* Br<sub>3</sub>Cs<sub>2</sub>Na [P-3m1], (11-20) slab, 4.7-Å-thick slab: DFT-PBEsol ionization energy 5.64 eV
* O<sub>4</sub>SiTi [I4<sub>1</sub>md], (110) slab, 4.4-Å-thick slab: revPBE ionization energy 7.75 eV
* rock-salt CsCl [Fm-3m], (001) surface, 13.8 Å film: r2SCAN+D3(BJ) ionization energy 6.09 eV; vs observed: CsCl (Pm-3m): ionisation energy 7.71 eV (photoelectric threshold)
* CdTe, (110) slab, 9.2-Å-thick slab: DFT-PBEsol ionization energy 5.28 eV; vs observed: ionisation energy 5.78 eV ((110) face)